First-principles data

[DFT-r2SCAN] LiRhSi2O6 in R3, no. 146: electron effective mass m* = 2.47 mₑ
[vdW-DF2] NbSe2 in P63mc, no. 186: V/N = 25.1 Å3/atom [experiment: NbSe2 (P-6m2): volume = 22.24 Å³/atom (diffraction)]
[MACE-MPA-0 (machine-learned potential)] Y2NiZn in P21/m, no. 11: V/N = 21.7 Å3/atom
[DFT-PBEsol] Ti3V3MoMn in R-3: C33 = 221.1 GPa, C44 = 48.38 GPa, Poisson's ratio from the Hill-averaged bulk and shear moduli = 0.445
[DFT (LDA)] Co3Pd5 in P4/mmm, no. 123, +1.5% biaxial strain in the (001) plane: V/N = 12.9 Å3/atom
[SevenNet-0+D3(BJ) (machine-learned potential)] cinnabar CdTe in P3121, +1.5% shear strain between [11-20] and [1-100]: total energy per atom referenced to zero strain = 0.264 meV/atom, shear stress σ_s = 0.184 GPa
[AM05] MgLa2CoCu in P4/mmm: mean density of states in a window of roughly ±0.2 eV centred on E_F = 0.669 states/eV per atom
[mBEEF] Mo2FeB2 in P4/mbm, no. 127, +1.6% biaxial strain in the (110) plane: mean density of states in a window of roughly ±0.2 eV centred on E_F = 0.463 states/eV per atom, spin polarisation near the Fermi level = 8.20 %, maximum local spin moment = 2.116 μB